Within DFT-LDA, TiAs2O6Cl2 in P-3, trigonal is found to have a mean electron mass of 2.24 electron masses.
MnO (manganese monoxide) in Cmc2_1, orthorhombic (under biaxial strain of -2% in the (001) plane) was studied in DFT (PBEsol) (remark: doubtful: it relaxed to a cell whose proportions differ from the given one's by over 8%), where its volume equals 12 Å³ per atom. In experiments on unstrained MnO (Fm-3m), the volume is 10.96 Å³/atom (diffraction).
Y3Co2Ga in P4/mmm (-2.25% biaxial strain in the (001) plane, other dimensions held) was studied in PBEsol+DMFT, where its calculated band gap equals 0.0 eV.
Within DFT (PBEsol), Fr2GeCl4 in I4/mmm, tetragonal is found to have a volume of 34 Å³ per atom.